Calculated properties

Pt2Cu3 [P-3m1, trigonal]
functional: r²SCAN
density: 12.83 g/cm³
mean distance to the nearest neighbour: 2.475 Å
lattice constant a: 4.144 Å
lattice constant c: 5.056 Å
mean distance from the Cu site to its first shell of neighbours: 2.699 Å

ScInBN3 [P-3m1, trigonal]
functional: GGA-PBE
density: 5.895 g/cm³
mean distance to the nearest neighbour: 2.111 Å
lattice constant a: 3.047 Å
lattice constant c: 14.89 Å
mean distance from the B site to its 6 nearest neighbours: 1.993 Å

CdZnTe2 [R3m]
functional: GGA-PBEsol
density: 5.846 g/cm³
mean distance to the nearest neighbour: 2.670 Å
lattice constant a: 4.420 Å
lattice constant c: 21.80 Å
mean distance from the Zn site to its 4 nearest neighbours: 2.661 Å

HfZr2TiS8 [R3m, rhombohedral]
functional: GGA-PBEsol
density: 5.175 g/cm³
mean distance to the nearest neighbour: 2.504 Å
lattice constant a: 4.642 Å
lattice constant c: 34.32 Å
mean distance from the S site to its first shell of neighbours: 2.839 Å

Ge2BiAsTe5 [P3m1, trigonal]
functional: rev-vdW-DF2
density: 6.721 g/cm³
mean distance to the nearest neighbour: 2.974 Å
lattice constant a: 4.239 Å
lattice constant c: 16.95 Å
mean distance from the Bi site to its 6 nearest neighbours: 3.156 Å

La3Pb [Pm-3m, cubic]
functional: GGA-PBE
density: 7.854 g/cm³
mean distance to the nearest neighbour: 3.599 Å
lattice constant a: 5.090 Å
mean distance from the Pb site to its 12 nearest neighbours: 3.599 Å

simple cubic Ge
functional: GGA-PBE
density: 6.066 g/cm³
mean distance to the nearest neighbour: 2.709 Å
lattice constant a: 2.709 Å
mean distance from the Ge site to its 6 nearest neighbours: 2.709 Å
experimental value: Ge (cubic, Fd-3m): density 5.33 g/cm³ (298 K)

YAlO3 [Pnma, orthorhombic]
functional: GGA-PBEsol
density: 5.355 g/cm³
mean distance to the nearest neighbour: 1.973 Å
lattice constant a: 5.344 Å
lattice constant b: 7.370 Å
lattice constant c: 5.161 Å
shortest distance from Al to another atom: 1.904 Å
experimental value: density 5.35 g/cm³ (orthorhombic, single crystal, undoped), a = 5.33, b = 7.37, c = 5.18 Å (on the paper's own axes)

Ta2CuAl5 [P4/mmm, tetragonal]
functional: GGA-PBE
density: 7.366 g/cm³
mean distance to the nearest neighbour: 2.710 Å
lattice constant a: 3.832 Å
lattice constant c: 8.600 Å
mean distance from the Ta site to its 12 nearest neighbours: 2.824 Å

ScB3N4 [P-6m2, hexagonal]
functional: rev-vdW-DF2
density: 2.571 g/cm³
mean distance to the nearest neighbour: 1.657 Å
lattice constant a: 2.869 Å
lattice constant c: 12.08 Å
mean distance from the Sc site to its 3 nearest neighbours: 1.657 Å

ordered Hf0.75Ti0.25S2 [I-42m, tetragonal]
functional: GGA-PBEsol
density: 5.962 g/cm³
mean distance to the nearest neighbour: 2.419 Å
lattice constant a: 6.083 Å
lattice constant c: 12.64 Å
mean distance from the Ti site to its 8 nearest neighbours: 2.787 Å

ordered Ga0.5Al0.5N [Pmn2_1, orthorhombic]
functional: GGA-PBE
density: 4.622 g/cm³
mean distance to the nearest neighbour: 1.917 Å
lattice constant a: 3.164 Å
lattice constant b: 6.329 Å
lattice constant c: 4.474 Å
mean distance from the N site to its 4 nearest neighbours: 1.938 Å

NaLi3C2O6 [C2/m, monoclinic], at 12 GPa
functional: GGA-PBE
density: 2.679 g/cm³
mean distance to the nearest neighbour: 1.546 Å
shortest distance from O to its first shell of neighbours: 1.283 Å
longest distance from O to its first shell of neighbours: 1.292 Å
change in volume: -26.67 %

CuAlMo2S8 [P2, monoclinic]
functional: r²SCAN
density: 4.234 g/cm³
mean distance to the nearest neighbour: 2.335 Å
lattice constant a: 5.263 Å
lattice constant b: 6.862 Å
lattice constant c: 5.856 Å
β of the conventional cell: 92.24 °

TiTaO4 [Cmmm, orthorhombic]
functional: GGA-PBE
density: 7.071 g/cm³
mean distance to the nearest neighbour: 2.018 Å
lattice constant a: 6.678 Å
lattice constant b: 6.814 Å
lattice constant c: 3.022 Å
shortest distance from Ti to another atom: 2.012 Å

ordered Ge0.5Sn0.5O [P4mm, tetragonal]
functional: rev-vdW-DF2
density: 5.790 g/cm³
mean distance to the nearest neighbour: 2.136 Å
lattice constant a: 3.724 Å
lattice constant c: 4.619 Å
mean distance from the Ge site to its 4 nearest neighbours: 2.106 Å

Ga2Al2SbAs3 [Cm]
functional: GGA-PBE
density: 4.458 g/cm³
mean distance to the nearest neighbour: 2.507 Å
lattice constant a: 13.74 Å
lattice constant b: 4.144 Å
lattice constant c: 7.175 Å
β of the conventional cell: 100.0 °

Sb6TeSe5 [P3m1, trigonal]
functional: PBE+D3(BJ)
density: 6.316 g/cm³
mean distance to the nearest neighbour: 2.884 Å
lattice constant a: 4.122 Å
lattice constant c: 22.39 Å
mean distance from the Sb site to its first shell of neighbours: 2.950 Å

Pb2SnGeF8 [P4mm, tetragonal]
functional: r2SCAN+rVV10
density: 6.969 g/cm³
mean distance to the nearest neighbour: 2.224 Å
lattice constant a: 4.200 Å
lattice constant c: 10.23 Å
mean distance from the Pb site to its 13 nearest neighbours: 2.809 Å

MnGaS2I [P2/m, monoclinic]
functional: r²SCAN
density: 4.208 g/cm³
mean distance to the nearest neighbour: 2.505 Å
lattice constant a: 4.790 Å
lattice constant b: 3.572 Å
lattice constant c: 7.472 Å
β of the conventional cell: 103.0 °

CrFe3Ge8 [C222, orthorhombic]
functional: DFT-LDA
density: 8.182 g/cm³
mean distance to the nearest neighbour: 2.467 Å
lattice constant a: 4.842 Å
lattice constant b: 8.193 Å
lattice constant c: 8.191 Å
mean distance from the Cr site to its 10 nearest neighbours: 2.486 Å

TaSe2 [P63/mmc]
functional: PBE+D3(BJ)
density: 8.758 g/cm³
mean distance to the nearest neighbour: 2.595 Å
lattice constant a: 3.422 Å
lattice constant c: 12.67 Å
mean distance from the Se site to its 3 nearest neighbours: 2.595 Å
experimental value: density 8.66 g/cm³ (2H), a = 3.437 Å (2H)

PbSiGe2 [Cm, monoclinic]
functional: GGA-PBE
density: 5.822 g/cm³
mean distance to the nearest neighbour: 2.511 Å
lattice constant a: 15.85 Å
lattice constant b: 4.185 Å
lattice constant c: 10.18 Å
β of the conventional cell: 105.4 °

ordered RuCl1.5I1.5 [Amm2, orthorhombic]
functional: rev-vdW-DF2
density: 5.235 g/cm³
mean distance to the nearest neighbour: 2.498 Å
lattice constant a: 5.845 Å
lattice constant b: 11.27 Å
lattice constant c: 6.638 Å
mean distance from the Ru site to its 8 nearest neighbours: 2.627 Å